First-principles data

According to GGA-PBE, hexagonal diamond silicon (No. 194) (+1% biaxial (10-10) strain at constant perpendicular cell length) (remark: without LO-TO splitting) has a highest zone-center phonon of 490 cm-1. Experiment gives unstrained Si (4-layer polytype, P63/mmc) a highest zone-centre phonon of 516 cm⁻¹ (powder, Raman at room temperature).